Calculated properties

Measurements on AuAl2 (Fm-3m) find a volume of 18.00 Å³/atom (diffraction). According to r2SCAN+D3(BJ), purple plague (AuAl2) (Fm-3m) has an atomic volume of 17.8 Å³/atom.

At the LDA level, HfZrNbS₆ (P3m1, trigonal) shows an average DOS within approximately ±0.2 eV of the Fermi level of 0.303 states/eV per atom.

According to rev-vdW-DF2, SnReSe₄ (P-6m2, hexagonal) has an a of 3.586 Å, a c of 12.37 Å, a density of 7.487 g/cm3, a mean nearest-neighbour (NN) spacing of 2.649 Å, a shortest center-to-vertex distance in the Re coordination polyhedron of 2.566 Å and a maximum first-shell bond length around rhenium of 2.566 Å.

At the rVV10 level, spinel MgIn2O4 (Fd-3m) shows an E_f of -2.03 eV/atom.

According to r2SCAN, Y₂ZnP₂Br₂ (R3m, rhombohedral) (remark: doubtful) has a hole effective mass m_h* harmonically averaged over directions of 2.253 m0.

According to PBEsol, BaPbTi₂O₆ (Amm2, orthorhombic) has a computed energy gap of 1.77 eV.

According to PBE, LaAl₂P (P6₂22, hexagonal) has an average DOS within approximately ±0.4 eV of the Fermi level of 0.586 states/eV per atom.

Measurements on unstrained CuMnSb (cubic half-Heusler, F-43m) find an ordered moment of 3.9 μB (for Mn). At the PBE level, CuMnSb (I-4m2) (+2% biaxial strain in the (100) plane, other dimensions held) shows a maximum atom-resolved spin moment of 3.987 μ_B, an energy relative to the unstrained structure of 7.935 meV atom⁻¹ and an average in-plane stress (σ_xx + σ_yy)/2 (tensile > 0) of 3.225 GPa.

According to rev-vdW-DF2, Ga₄C (P-43m, cubic) has an E_f of 0.49 eV/atom.

In experiments on WB4 (P63/mmc), the volume is 7.42 Å³/atom (diffraction). According to r2SCAN, WB4 (Immm) has an atomic volume of 8.5 Å³/atom.

In the lab, HfO2 (P21/c) shows a volume of 11.53 Å³/atom (diffraction). According to SevenNet-l3i5+D3(BJ) (machine-learned potential), HfO2 (Pca21) has an atomic volume of 11.1 Å³/atom.

As measured, unstrained ZnS (hexagonal (C6v)) has an electron mass of 0.28 m_e (single crystal). At the PBE level, 8H-ZnS (P6₃mc, hexagonal) (biaxially strained by -1% in the (10-10) plane) shows an effective mass of electrons of 0.17 m0.

According to PBE, Ag₃Bi₂ScSe₆ (P-3m1, trigonal) has a computed energy gap of 0.52 eV.

As measured, TiSO5 (Pnma) has a volume of 12.95 Å³/atom (298 K, diffraction). At the SevenNet-0 (machine-learned potential) level, TiSO₅ (Pnma, orthorhombic) shows an atomic volume of 14.2 Å³/atom.

At the PBEsol level, RbNaH2O2 (Pm) (-2% uniaxial strain along [001]) shows an atomic volume of 15.4 Å³/atom.

According to SevenNet-l3i5 (machine-learned potential), YSc₄Al₂N₇ (I4mm, tetragonal) has an E_f of -1.55 eV/atom.

Experiment gives CuInO2 (R-3m) at ambient pressure a volume of 13.60 Å³/atom (diffraction). At the SevenNet-0 (machine-learned potential) level, CuInO₂ (P4mm, tetragonal) (at p = 1.5 GPa) (remark: doubtful) shows an atomic volume of 11.6 Å³/atom.

According to Stillinger-Weber (force field), Cd₂STe (P3m1, trigonal) (biaxially strained by +1% in the (0001) plane) has an energy relative to the unstrained structure of 1.692 meV atom⁻¹ and an average in-plane stress (σ_xx + σ_yy)/2 (tensile > 0) of 0.932 GPa.

According to MACE-MPA-0 (machine-learned potential), Ti₄CN₃ (P-3m1, trigonal) has an E_f of -1.45 eV/atom.

According to SevenNet-0 (machine-learned potential), Li7HfO6 (R3) has an elastic constant C44 of 50.82 GPa, a Poisson's ratio (Voigt–Reuss–Hill average) of 0.270, a longitudinal sound velocity v_l (polycrystalline) of 5.868 km/s, a polycrystalline shear wave velocity of 3.296 km/s and a θ_D^el of 507.1 K.

According to SevenNet-0 (machine-learned potential), NbAsP (Cm, monoclinic) has a wavenumber of the lowest-lying optical phonon at the Brillouin zone centre (negative if imaginary) of 44.78 cm^-1.

According to vdW-DF-C09, Ga₄AlP₅ (R3m, rhombohedral) (sheared by +4.5% between the [11-20] and [1-100] axes) has an effective mass of electrons of 0.38 m0.

According to HSE06@PBE, SrPbHfZrO6 (R3m) has a computed energy gap of 5.14 eV.

According to PBEsol, TiGeSiN₄ (Pm, monoclinic) has a density of 3.993 g/cm3, a mean nearest-neighbour (NN) spacing of 1.798 Å, an a of 7.913 Å, a lattice parameter b of 3.063 Å, a c of 7.930 Å and a lattice angle β of the conventional cell of 117.7 degrees.

At the GW (G0W0@PBE) level, LaScAl₂O₆ (R3, rhombohedral) shows a computed energy gap of 7.08 eV.

At the PBEsol level, SnSi₃C₂Ge₂ (Pmm2, orthorhombic) (biaxially strained by +1% in the (001) plane) shows an average DOS within approximately ±0.2 eV of the Fermi level of 0.217 states/eV per atom, an energy relative to the unstrained structure of 1.872 meV atom⁻¹ and an average in-plane stress (σ_xx + σ_yy)/2 (tensile > 0) of 1.806 GPa.

According to vdW-DF-C09, SrCaRu₂O₆ (I-42m, tetragonal) has a net magnetization of 0.24 μB per atom.

At the PBE level, TaMo2 (Fmmm) shows a Poisson's ratio (Voigt–Reuss–Hill average) of 0.318, a longitudinal sound velocity v_l (polycrystalline) of 5.452 km/s, a polycrystalline shear wave velocity of 2.815 km/s and a θ_D^el of 368.4 K.

As measured, NaBr (Fm-3m) has a bulk modulus of 19.9 GPa (NaCl structure, 298 K, adiabatic). According to AM05, rock-salt NaBr (Fm-3m) has a bulk modulus of 19 GPa.

According to PBE, CdZn₂S₂Se (P3m1, trigonal) has an E_f of -0.68 eV/atom.

According to HSE06@PBE, CaZnSeTe (R3m) has a computed energy gap of 1.37 eV.

At the PBE level, Mo3Co3B (Fd-3m) shows an a of 11.12 Å.